indium sesquiselenide (In2Se3) (space group R3m), spin polarization neglected; r2SCAN+rVV10; theoretical band gap: 0.97 eV [experimental value: In2Se3 (alpha, 3R rhombohedral, R3m): band gap = 1.42 eV (single crystal, UV-vis absorption)]
barium zirconium selenide (BaZrSe3) (space group C2/m), spin polarization neglected; r2SCANh; theoretical band gap: 0.60 eV
MoMn4Fe3 (space group R-3m); DFT-r2SCAN; theoretical band gap: 0.00 eV
O5RhSr2 (space group Pna21); DFT-r2SCAN; theoretical band gap: 0.80 eV
Cr2O9W2 (space group R-3c); DFT-r2SCAN; theoretical band gap: 1.36 eV
N3TiW (space group P4/nmm); DFT-r2SCAN; theoretical band gap: 0.00 eV
BaF8O2V2 (space group P-1); GW (G₀W₀@r2SCAN); theoretical band gap: 7.92 eV
SrAuSb (space group F-43m); r2SCAN+rVV10; theoretical band gap: 0.00 eV